Calculated properties

NaSbO<sub>3</sub> (R-3c), compare: structure / PBEsol against the same structure / E − E<sub>ref</sub> (PBEsol, ref: lower-energy structure in the trial report): 81 meV atom⁻¹
Mg3Be2Te5 (P21) / r2SCAN+rVV10 / ρ: 4.23 g/cm3 / energy relative to competing phases: 37 meV atom⁻¹ / cohesive energy (E<sub>coh</sub>): 3.34 eV per atom
AuCl (Cmme) / HSE06 / calculated bandgap energy: 2.72 eV
GdPdCd (P-62m) / r2SCAN / shear modulus μ: 26 GPa / Young's modulus E: 70 GPa
GdPaO<sub>4</sub> (R-3m) / PBE / net magnetization: 0.00 μ_B/atom
LaSb (F-43m) / PBE / E<sub>f</sub>: -0.73 eV per atom; vs experiment: LaSb (Fm-3m): formation enthalpy = -261.1 kJ/mol (300 K, direct-reaction isoperibol calorimetry)
CsLiCdS2 (I-4m2) / r2SCAN / ρ: 4.05 g/cm3 / energy relative to competing phases: -35 meV atom⁻¹ / cohesive energy (E<sub>coh</sub>): 3.11 eV per atom
perovskite MnGeO<sub>3</sub> / r2SCAN+U / maximum local magnetic moment: 4.20 Bohr magnetons / J<sub>s</sub>: 0.00 T / FM stabilisation energy against the most favourable competing order: -17 meV per magnetic atom; vs experiment: MnGeO3 (orthopyroxene (enstatite type), Pbca): ordered moment = 4.27 μB (for Mn, 4.2 K, first Mn sublattice, neutron diffraction)
SiBPO6 (P212121) / r2SCAN / ρ: 2.72 g/cm3 / energy relative to competing phases: 37 meV atom⁻¹ / cohesive energy (E<sub>coh</sub>): 6.10 eV per atom
AuBrF (I-42d) / HSE06 / calculated bandgap energy: 2.17 eV
L12 MnPt<sub>3</sub> (Pm-3m) / PBE / maximum local magnetic moment: 3.80 Bohr magnetons / J<sub>s</sub>: 0.82 T / magnitude of the spin polarisation P at the Fermi energy: 16 % / FM stabilisation energy against the most favourable competing order: 30 meV per magnetic atom; vs experiment: ordered moment = 3.6 μB (Cu3Au type, for Mn, 77 K, atomically ordered), saturation magnetisation = 0.804 T (Cu3Au (L1_2) type, 80 K)
Mg<sub>4</sub>Ni<sub>2</sub>SiO<sub>8</sub> (I4/mmm), transition: Néel / r2SCAN+U fit to orders / mean-field Néel temperature T_N from energy mapping: 417 K / Curie–Weiss temperature Θ<sub>CW</sub> from exchange parameters fitted to magnetic orderings: -496 K / magnon band width W<sub>mag</sub> (fit to spin configurations): 112 meV / magnon velocity from energy mapping: 43.2 km/s